DFT results

| crystal | symmetry | system | method | remark | result | experiment |
|---|---|---|---|---|---|---|
| LaMg4Zn | #187 | - | revTPSS | - | calculated energy gap 0.00 eV | - |
| MnAl7Nb8O31F | P1 | - | DFT (r2SCAN) | the magnetic order is undecided | maximum local magnetic moment 3.87 μB; magnetic polarization J 0.10 T; energetic preference for ferromagnetism over the lowest-lying alternative ordering 0.0 meV per magnetic atom | - |
| PaCo2Ga | #225 | - | DFT (r2SCAN) | - | total magnetic moment per atom 0.51 μB/atom | - |
| rubidium hexafluoroarsenate (RbAsF6) | #166 | - | DFT (r2SCAN) | - | calculated smallest direct band-gap energy Eg,dir 6.69 eV | - |
| Ac2Th2O7 | #227 | (111) surface | r²SCAN+rVV10 | - | surface energy 0.92 J/m2 | - |
| Zn9O8(OH)F | #1 | - | HSE06+D3 | - | calculated energy gap 2.52 eV | - |
| Zr3C2Sb2 | #166 | - | DFT (r2SCAN) | - | E_f -0.81 eV per atom | - |
| LaHf2TaC2N2 | R-3m | - | DFT (r2SCAN) | - | B0 238 GPa | - |
| Mg15BeO16 | P42/nmc | (100) surface | DFT (r2SCAN) | perhaps lowered by a distortion | surface energy 0.44 J/m2 | - |
| LiZnSnSbO6 | #146 | - | r²SCAN+rVV10 | - | conduction-band effective mass 0.32 m_e | - |
| AcO | #164 | (01-14) surface | r²SCAN+rVV10 | - | surface energy 0.77 J/m2 | - |
| PbIn16Se7S16 | #5 | (111) surface | DFT (r2SCAN) | perhaps lowered by a distortion | surface energy 0.36 J/m2 | - |
| ordered LiTa0.5Nb0.5O2 | #38 | - | r²SCAN+rVV10 | - | mass density 7.76 g/cm³; formation energy with respect to competing phases -4 meV atom⁻¹; cohesive energy 6.37 eV per atom | - |
| C40 titanium disilicide | #180 | - | DFT (r2SCAN) | - | E_f -0.51 eV per atom | TiSi2 (Fddd): formation enthalpy -171 kJ/mol (solute-solvent drop calorimetry) |
| LiCu5As2S8 | #6 | - | DFT (r2SCAN) | - | E_f -0.40 eV per atom | - |
| PtAu2 | #164 | - | DFT (r2SCAN) | - | E_f 0.01 eV per atom | - |